Simulation summary

InGaAlAs3 (Cm, No. 8); DFT (LDA); effective mass of electrons 0.04 mₑ
L10 TiGa, biaxial ε_∥ = +2.4%, (001) plane; SevenNet-0 (machine-learned potential); mean atomic volume 16.0 Å³/atom
BaPbGe2O6 (P4/mmm, No. 123); DFT-PBEsol; mean atomic volume 11.6 Å³/atom
cubic perovskite calcium stannate (Pm-3m, No. 221); DFT-PBEsol (remark: without LO-TO splitting); highest phonon wavenumber at q = 0 (without LO–TO splitting) 741 cm^-1
MgYAuPb (F-43m, No. 216); SevenNet-0 (machine-learned potential) (remark: without LO-TO splitting); highest phonon wavenumber at q = 0 (without LO–TO splitting) 170 cm^-1
In3Se2S (Cm, No. 8); PBE+D3(BJ); calculated VBM–CBM gap 0.44 eV
BAlAsSb (Pm, No. 6); SevenNet-0 (machine-learned potential) (remark: without LO-TO splitting); highest phonon wavenumber at q = 0 (without LO–TO splitting) 596 cm^-1
rock-salt zirconium carbide; DFT-PBE; a-axis lattice constant 4.710 Å; density ρ 6.561 g cm⁻³; average distance from each atom to its closest neighbor 2.355 Å [measured: a = 4.685 Å, density = 6.56 g/cm³ (fcc)]
EuCoO2 (Pbam); PBE+U; total magnetic moment per atom 0.00 μ_B/atom
CoPtCu6 (P-6m2, No. 187), +1.5% biaxial strain parallel to (0001), zero out-of-plane strain; EAM (force field); strain energy per atom 5.360 meV atom⁻¹; half-trace of the in-plane stress tensor (compression negative) 4.603 GPa
NbMn2Al (Fm-3m, No. 225), biaxial ε_∥ = -0.5%, (001) plane; DFT-PBEsol; calculated VBM–CBM gap 0.00 eV
Ti2TaVSi8 (C222); rev-vdW-DF2; mean atomic volume 13.9 Å³/atom
HfPtS4 (P2/m, No. 10); PBE+D3(BJ); calculated lowest direct bandgap 0.911 eV
NaCl-type indium arsenide; PBE+D3; mean atomic volume 23.4 Å³/atom [measured: InAs (F-43m): volume = 27.79 Å³/atom (diffraction)]
NbMoRu2 (P4/mmm), +1.5% biaxial strain in the (100) plane, other dimensions held; DFT-PBEsol; frequency of the lowest Γ-point optical mode (negative values denote imaginary frequencies) 108.0 cm^-1
SrMnV2O8 (P21/m); PBE+U; mean atomic volume 14.4 Å³/atom